Computed values

## Ti3B4O (#166)
DFT-r2SCAN results
formation energy: -1.49 eV per atom

## FeF4 (#15)
r²SCAN+U results
density: 3.09 g/cm³

## AgReO4 (I41/a)
DFT-PBE results
volume: 15.1 Å³ per atom
experimental value: volume = 14.18 Å³/atom (297 K, diffraction)

## FrFeF3 (C2/c)
DFT-HSE06 results
theoretical band gap: 3.01 eV